Simulation summary

crystal & space group & functional & result & measured \\
\hline
As2SeSCl2 & Pm & r2SCAN+D3(BJ) & ρ_calc 3.824 g/cm3; mean NN distance 2.483 Å; average nearest-neighbor distance around S (CN = 3) 2.441 Å; average nearest-neighbor distance around Se (CN = 3) 2.550 Å & - \\
Y2ZnGeN4 & I-4 & DFT-HSE06 & ρ_calc 5.335 g/cm3; mean NN distance 2.003 Å; cell length a 4.930 Å; c-axis lattice parameter 9.522 Å; avg. NN distance at the Y site (4 neighbors) 2.247 Å & - \\
CsNaMg2As2 & P4mm & DFT-r2SCAN & ρ_calc 3.369 g/cm3; mean NN distance 2.937 Å; cell length a 4.477 Å; c-axis lattice parameter 8.712 Å; avg. NN distance at the As site (4 neighbors) 2.699 Å & - \\
SrPd2Ge2 & I4/mmm & DFT-r2SCAN & ρ_calc 7.438 g/cm3; mean NN distance 2.696 Å; cell length a 4.403 Å; c-axis lattice parameter 10.27 Å; avg. NN distance at the Pd site (4 neighbors) 2.524 Å & a = 4.42, c = 10.104 Å (powder XRD) \\
Sc3Bi2AgSe8 & R3m & DFT-HSE06 & ρ_calc 5.543 g/cm3; mean NN distance 2.703 Å; cell length a 7.994 Å; c-axis lattice parameter 20.99 Å; average Bi-site bond length (first coordination sphere) 2.887 Å & - \\
PdCuO2 & C2/m & DFT-r2SCAN & ρ_calc 6.558 g/cm3; mean NN distance 1.873 Å; cell length a 11.85 Å; b-axis length 3.032 Å; c-axis lattice parameter 6.222 Å; β (conventional cell) 113.7 ° & - \\
LiCuZn2 & P63/mmc & DFT-r2SCAN & ρ_calc 5.767 g/cm3; mean NN distance 2.514 Å; cell length a 4.146 Å; c-axis lattice parameter 7.784 Å; avg. NN distance at the Li site (8 neighbors) 2.690 Å & - \\
Ti3Fe & Immm & DFT-r2SCAN & ρ_calc 5.585 g/cm3; mean NN distance 2.524 Å; cell length a 3.016 Å; b-axis length 4.412 Å; c-axis lattice parameter 8.912 Å; avg. NN distance at the Fe site (8 neighbors) 2.573 Å & - \\
ScYSe3 & P21/m & DFT-HSE06 & ρ_calc 4.555 g/cm3; mean NN distance 2.700 Å; cell length a 6.732 Å; b-axis length 3.997 Å; c-axis lattice parameter 10.21 Å; β (conventional cell) 100.2 ° & - \\
Mo6PtRh & Pm-3 & DFT-PBEsol & ρ_calc 12.02 g/cm3; mean NN distance 2.531 Å; cell length a 4.942 Å; avg. NN distance at the Rh site (12 neighbors) 2.759 Å & - \\
HfIn3N4 & Pm-3m & DFT-r2SCAN & ρ_calc 9.415 g/cm3; mean NN distance 2.337 Å; cell length a 4.674 Å; average nearest-neighbor distance around Hf (CN = 6) 2.337 Å; average nearest-neighbor distance around In (CN = 6) 2.337 Å & - \\
silicon disulfide & Cc & DFT-PBEsol & ρ_calc 2.225 g/cm3; mean NN distance 2.136 Å; cell length a 5.819 Å; b-axis length 9.797 Å; c-axis lattice parameter 9.661 Å; β (conventional cell) 91.40 ° & SiS2 (orthorhombic, Ibam): density 2.04 g/cm³ \\
Ba2PtZnN & P4/mmm & DFT-PBEsol & ρ_calc 7.320 g/cm3; mean NN distance 2.592 Å; cell length a 5.726 Å; c-axis lattice parameter 3.799 Å; avg. NN distance at the Pt site (2 neighbors) 1.899 Å & - \\
Ni2Ge2STe3 & R3m & DFT-r2SCAN & ρ_calc 6.154 g/cm3; mean NN distance 2.517 Å; cell length a 3.825 Å; c-axis lattice parameter 43.28 Å; average Ni-site bond length (first coordination sphere) 2.470 Å & - \\
TaRhAuMn & I-4m2 & DFT-PBEsol & ρ_calc 15.03 g/cm3; mean NN distance 2.732 Å; cell length a 3.863 Å; c-axis lattice parameter 7.932 Å; avg. NN distance at the Au site (12 neighbors) 2.756 Å & - \\
SiPtO4 & I41md & DFT-HSE06 & ρ_calc 8.585 g/cm3; mean NN distance 1.792 Å; cell length a 6.187 Å; c-axis lattice parameter 5.803 Å; avg. NN distance at the Si site (6 neighbors) 1.809 Å & - \\
Ti2CN4 & P-3m1 & DFT-HSE06 & ρ_calc 3.741 g/cm3; mean NN distance 1.638 Å; cell length a 3.295 Å; c-axis lattice parameter 7.732 Å; avg. NN distance at the Ti site (4 neighbors) 1.972 Å & - \\
BePbSSe & R3m & DFT-PBEsol & ρ_calc 5.625 g/cm3; mean NN distance 2.409 Å; cell length a 3.621 Å; c-axis lattice parameter 25.53 Å; avg. NN distance at the Be site (6 neighbors) 2.858 Å & - \\
ZrSn3S4Se4 & P3m1 & r2SCAN+D3(BJ) & ρ_calc 4.981 g/cm3; mean NN distance 2.592 Å; cell length a 7.507 Å; c-axis lattice parameter 6.089 Å; avg. NN distance at the Zr site (6 neighbors) 2.656 Å & - \\
ZrInZn2 & P4/mmm & DFT-r2SCAN & ρ_calc 7.723 g/cm3; mean NN distance 2.937 Å; cell length a 4.199 Å; c-axis lattice parameter 4.107 Å; avg. NN distance at the Zn site (12 neighbors) 2.948 Å & - \\
SrP & C2/m & DFT-r2SCAN & ρ_calc 3.699 g/cm3; mean NN distance 2.653 Å; cell length a 10.93 Å; b-axis length 4.301 Å; c-axis lattice parameter 4.597 Å; β (conventional cell) 99.81 ° & - \\
Au2PdInSb & P3m1 & DFT-r2SCAN & ρ_calc 11.28 g/cm3; mean NN distance 2.765 Å; cell length a 4.128 Å; c-axis lattice parameter 7.353 Å; avg. NN distance at the Pd site (7 neighbors) 2.783 Å & - \\
Ti3C2N & I4/mmm & DFT-r2SCAN & ρ_calc 5.059 g/cm3; mean NN distance 2.141 Å; cell length a 3.040 Å; c-axis lattice parameter 12.90 Å; avg. NN distance at the Ti site (6 neighbors) 2.150 Å & - \\
Zr2MoPd & P4/mmm & DFT-r2SCAN & ρ_calc 8.624 g/cm3; mean NN distance 2.871 Å; cell length a 3.355 Å; c-axis lattice parameter 6.584 Å; avg. NN distance at the Pd site (14 neighbors) 3.098 Å & - \\